Calculated properties

r²SCAN run on cubic antiperovskite Mn3InN finished: cell volume per atom = 13.6 A^3/atom
PET-MAD-S 1.6 (machine-learned potential) run on ordered RbBaAs0.5Sb0.5 (space group P4mm) finished: cell volume per atom = 47.3 A^3/atom
r²SCAN run on Ba2SnGe (space group Amm2) finished: cell volume per atom = 36.6 A^3/atom
r²SCAN run on ordered Mg0.5Zn0.5S0.5Se0.5 (space group P6_3mc), at 2 GPa finished: cell volume per atom = 22.0 A^3/atom
HSE run on Nb (space group Fddd) finished: cell volume per atom = 18.2 A^3/atom [experiment: Nb (Im-3m): volume 17.98 Å³/atom (diffraction)]
r²SCAN+rVV10 run on In2TiCl6 (space group C2/m) finished: cell volume per atom = 26.1 A^3/atom
N12 run on HfTi4Mn (space group C2/m) finished: cell volume per atom = 16.1 A^3/atom
BEEF-vdW run on SrMgTaPt2 (space group I-4m2) finished: cell volume per atom = 22.3 A^3/atom
r²SCAN run on Ti3C2N (space group Immm) finished: cell volume per atom = 9.9 A^3/atom
PET-MAD-S 1.6 (machine-learned potential) run on Pb6S5Se (space group C2/m) finished: cell volume per atom = 27.2 A^3/atom
SevenNet-l3i5+D3(BJ) (machine-learned potential) run on ordered Zn0.5Hg0.5SiO3 (space group R3) finished: cell volume per atom = 9.2 A^3/atom
r²SCAN run on D03 Mg3Nd finished: cell volume per atom = 26.3 A^3/atom [experiment: volume 25.23 Å³/atom (diffraction)]
r²SCAN run on Nb2Ta2CN3 (space group P3m1) finished: cell volume per atom = 11.0 A^3/atom
MACE-MPA-0 (machine-learned potential) run on ordered MgSi0.5Ge0.5As2 (space group I-4) finished: cell volume per atom = 24.8 A^3/atom
MACE-MPA-0 (machine-learned potential) run on SmAs2O4Br (space group P4/mmm) finished: cell volume per atom = 15.3 A^3/atom
r²SCAN+D4 run on Ag3AuTe2 (space group R32) finished: cell volume per atom = 28.6 A^3/atom [experiment: Ag3AuTe2 (I4132): volume 23.30 Å³/atom (diffraction)]